First-principles data

| Formula | Space group | Case | measured | Method | Remark | Result |
|---|---|---|---|---|---|---|
| Sc$_{3}$Ta$_{3}$Bi$_{2}$ | Amm2, orthorhombic | P = 2 GPa | - | LDA | - | average DOS within approximately ±0.2 eV of the Fermi level 1.000 states/eV per atom |
| CuTiO$_{2}$ | R$\bar{3}$m, rhombohedral | - | - | r2SCAN+rVV10 | - | average DOS within approximately ±0.2 eV of the Fermi level 0.560 states/eV per atom; Fermi-surface average of v$_{F}$ 3.014 10⁵ m/s |
| simple cubic Sn | - | - | Sn (I41/amd): shear modulus = 18.4 GPa (cast); Sn (β (tetragonal), I41/amd): Young's modulus = 44 GPa | WC | - | average DOS within approximately ±0.2 eV of the Fermi level 0.599 states/eV per atom; Fermi-surface average of v$_{F}$ 13.26 10⁵ m/s; arithmetic mean of the Voigt and Reuss shear moduli 14.19 GPa; Young's modulus (Voigt–Reuss–Hill average) 39.21 GPa; stiffness matrix element C11 127.0 GPa; stiffness matrix element C12 19.64 GPa |
| CoNiAl | Cm, monoclinic | +2% isotropic strain within the (001) plane | - | LDA | - | average DOS within approximately ±0.2 eV of the Fermi level 1.011 states/eV per atom; spin polarization near the Fermi level -24.89 %; largest local magnetic moment (spin contribution) 0.456 μ_B |
| ordered Ga$_{0.5}$Al$_{0.5}$Ni | Fm$\bar{3}$m, cubic | - | - | WC | - | average DOS within approximately ±0.2 eV of the Fermi level 0.423 states/eV per atom; Fermi-surface average of v$_{F}$ 7.206 10⁵ m/s |
| Mn$_{2}$Ni$_{4}$ZnGe | C2/m, monoclinic | - | - | LDA | - | average DOS within approximately ±0.2 eV of the Fermi level 0.477 states/eV per atom; spin polarization near the Fermi level 0.32 %; largest local magnetic moment (spin contribution) 3.437 μ_B |
| WN | P63mc | - | - | PBE | - | average DOS within approximately ±0.2 eV of the Fermi level 0.687 states/eV per atom; Fermi-surface average of v$_{F}$ 3.956 10⁵ m/s |
| ErS | P6$_{3}$/mmc, hexagonal | - | - | PBEsol | - | average DOS within approximately ±0.2 eV of the Fermi level 7.734 states/eV per atom; Fermi-surface average of v$_{F}$ 0.259 10⁵ m/s; spin polarization near the Fermi level -96.26 %; largest local magnetic moment (spin contribution) 2.273 μ_B |
| PdAu2 | Cmcm | - | - | revTPSS | - | average DOS within approximately ±0.2 eV of the Fermi level 0.318 states/eV per atom |
| YGa$_{2}$ | P6/mmm, hexagonal | - | - | PBEsol | - | average DOS within approximately ±0.2 eV of the Fermi level 0.416 states/eV per atom; arithmetic mean of the Voigt and Reuss shear moduli 58.64 GPa; Young's modulus (Voigt–Reuss–Hill average) 141.8 GPa; stiffness matrix element C11 190.0 GPa; stiffness matrix element C12 54.18 GPa; stiffness matrix element C13 46.91 GPa |
| 3R-TaS$_{2}$ | - | P = 0.5 GPa | - | LDA | - | average DOS within approximately ±0.2 eV of the Fermi level 0.757 states/eV per atom; Fermi-surface average of v$_{F}$ 2.843 10⁵ m/s |
| CrFeB$_{4}$ | P$\bar{6}$m2, hexagonal | under uniaxial strain of +2% in the [1$\bar{1}$00] direction, other dimensions fixed | - | LDA | - | average DOS within approximately ±0.2 eV of the Fermi level 0.489 states/eV per atom |
| CuBiH$_{4}$ | Cmmm, orthorhombic | P = 1 GPa | - | LDA | - | average DOS within approximately ±0.2 eV of the Fermi level 0.240 states/eV per atom |
| TiTaGe$_{2}$Si$_{2}$ | F222, orthorhombic | applied [010]–[001] shear of +4.5% | - | PBE | - | average DOS within approximately ±0.2 eV of the Fermi level 0.292 states/eV per atom; strain energy per atom 7.948 meV atom⁻¹; stress in shear 3.639 GPa |
| CrTiCN | R3m | -1% biaxial strain in the (0001) plane | - | PBEsol | not the ground state | average DOS within approximately ±0.2 eV of the Fermi level 0.764 states/eV per atom; Fermi-surface average of v$_{F}$ 2.125 10⁵ m/s; spin polarization near the Fermi level 40.52 %; largest local magnetic moment (spin contribution) 1.237 μ_B; strain energy per atom 2.122 meV atom⁻¹; average in-plane stress (tensile positive) -3.696 GPa |
| HfPd$_{2}$Te$_{4}$Se$_{2}$ | P3m1, trigonal | +0.8% isotropic strain within the (0001) plane | - | rSCAN | - | average DOS within approximately ±0.2 eV of the Fermi level 0.443 states/eV per atom |
| PtNiGeSi | Pm | +2.4% biaxial strain in the (001) plane, other dimensions held | - | AM05 | - | average DOS within approximately ±0.2 eV of the Fermi level 0.367 states/eV per atom |
| GeSi$_{3}$C$_{3}$Sn | P3m1, trigonal | P = 1.5 GPa | - | GFN1-xTB (tight binding) | - | average DOS within approximately ±0.2 eV of the Fermi level 0.371 states/eV per atom |
| PtSn4-type IrSn$_{4}$ | - | - | - | r2SCAN | - | average DOS within approximately ±0.2 eV of the Fermi level 0.368 states/eV per atom |
| CoPd | R$\bar{3}$m, rhombohedral | - | Co0.5Pd0.5 (alloy, Fm-3m): ordered moment = 1.97 μB (for Co, magnetic diffuse neutron scattering) | PBEsol | - | average DOS within approximately ±0.2 eV of the Fermi level 1.103 states/eV per atom; Fermi-surface average of v$_{F}$ 3.505 10⁵ m/s; spin polarization near the Fermi level -74.79 %; largest local magnetic moment (spin contribution) 1.888 μ_B |
| NbCrSe$_{2}$ | P$\bar{6}$m2, hexagonal | (10$\bar{1}$0) in-plane biaxial strain of +2%, no out-of-plane cell relaxation | - | PBEsol | not the ground state; doubtful | average DOS within approximately ±0.2 eV of the Fermi level 0.433 states/eV per atom; Fermi-surface average of v$_{F}$ 3.143 10⁵ m/s; largest local magnetic moment (spin contribution) 3.510 μ_B; strain energy per atom 11.70 meV atom⁻¹ |
| TaVS5 | Pm | - | - | SCAN | - | average DOS within approximately ±0.2 eV of the Fermi level 0.407 states/eV per atom; largest local magnetic moment (spin contribution) 1.098 μ_B |
| Be$_{5}$Sc | P6/mmm, hexagonal | (0001) in-plane biaxial strain of -1.5%, no out-of-plane cell relaxation | - | LDA | - | average DOS within approximately ±0.2 eV of the Fermi level 0.281 states/eV per atom; strain energy per atom 4.241 meV atom⁻¹; average in-plane stress (tensile positive) -4.629 GPa |
| Hf4ZrCN4 | R3m | - | - | LAK | - | average DOS within approximately ±0.2 eV of the Fermi level 0.298 states/eV per atom |